DFT results

rhombohedral Sr$_3$LaY$_3$O$_9$ (No. 146) (keeping the Ba$_3$LaY$_3$O$_9$ lattice) was studied in HSE06 hybrid DFT, where its calculated bandgap energy equals 4.74 eV.
Within HSEsol, cubic VIr (No. 221) is found to have a calculated bandgap energy of 0.00 eV.
orthorhombic ordered Ta$_{0.5}$Nb$_{0.5}$W (No. 71) was studied in r2SCAN meta-GGA, where its calculated bandgap energy equals 0.00 eV.
hexagonal IrC (No. 194) (keeping the IrB lattice) was studied in HSE06 hybrid DFT, where its calculated bandgap energy equals 0.00 eV.
hexagonal CsY$_2$TlSe$_4$ (No. 187) was studied in MS-B86bl, where its calculated bandgap energy equals 2.00 eV.
Within HSE03, monoclinic As$_4$Se$_3$SBr$_4$ (No. 8) is found to have a calculated bandgap energy of 1.59 eV.
Within HSE06+D3, In2TeSe (Cm) (+1% uniaxial strain along [010]) is found to have a calculated bandgap energy of 1.13 eV.
orthorhombic ordered Mg$_{0.75}$Zn$_{0.25}$O (No. 47) was studied in HSE06 hybrid DFT, where its calculated bandgap energy equals 4.86 eV.
Within DFT (PBEsol), monoclinic BeCd$_4$Se$_2$Te$_3$ (No. 8) is found to have a calculated bandgap energy of 0.61 eV.
Cd3PBrI2 (Pm) was studied in r2SCAN+rVV10, where its calculated bandgap energy equals 1.66 eV.
KPN₂ (No. 227) was studied in HSE06 hybrid DFT, where its calculated bandgap energy equals 3.90 eV.
Measurements on unstrained SrSnO3 (Pnma) find a band gap of 4.0 eV (approximate value). orthorhombic strontium stannate (SrSnO$_3$) (No. 63) (+1.6% axial strain in the [100] direction) was studied in HISS, where its calculated bandgap energy equals 4.92 eV.
Within HISS, monoclinic Mg$_6$SSe$_2$Te$_3$ (No. 6) is found to have a calculated bandgap energy of 3.16 eV.
orthorhombic Hf$_2$ZrTiO$_8$ (No. 35) was studied in r2SCAN+rVV10, where its calculated bandgap energy equals 3.01 eV.
Within DFT (PBEsol), hexagonal Hf$_4$ZnGeC$_2$ (No. 187) (keeping the Hf$_4$AuGeC$_2$ lattice) is found to have a calculated bandgap energy of 0.00 eV.
Within HISS, rhombohedral Cd$_4$Zn$_3$S$_5$Te$_2$ (No. 160) (biaxially strained by +1% in the (0001) plane, cell otherwise fixed) is found to have a calculated bandgap energy of 0.87 eV.
Within B3LYP, rhombohedral aluminum monotelluride (AlTe) (No. 160) (external pressure of 3 GPa) is found to have a calculated bandgap energy of 1.70 eV.
Within HSE06 hybrid DFT, tetragonal Ta$_3$Mo$_5$ (No. 115) is found to have a calculated bandgap energy of 0.00 eV.
Within DD-r2SCANH, monoclinic Na$_2$CdSnS$_3$Se (No. 8) is found to have a calculated bandgap energy of 3.10 eV.
Experiment gives unstrained TaSe2 (phase not stated) a band gap of 0 eV (a metal, no gap). Within r2SCAN+D3(BJ), hexagonal tantalum diselenide (TaSe$_2$) (No. 187) (biaxially strained by -3% in the (0001) plane, cell otherwise fixed) is found to have a calculated bandgap energy of 0.00 eV.
As measured, LaVO4 (P21/c) has an optical gap of 3.4 eV (roughly, from a Tauc plot that assumes an indirect gap, at room temperature, by diffuse reflectance, on a polycrystal). tetragonal lanthanum vanadate (LaVO$_4$) (No. 88) was studied in CAM-B3LYP, where its calculated bandgap energy equals 8.05 eV.
rhombohedral CdAlSbTe (No. 160) (keeping the CdAlBiTe lattice) was studied in HSE06 hybrid DFT, where its calculated bandgap energy equals 1.40 eV.
Within r2SCAN meta-GGA, tetragonal Ni$_4$AuAl$_3$ (No. 123) is found to have a calculated bandgap energy of 0.00 eV.
Within N12-SX, tetragonal BiSeO (No. 139) is found to have a calculated bandgap energy of 1.19 eV.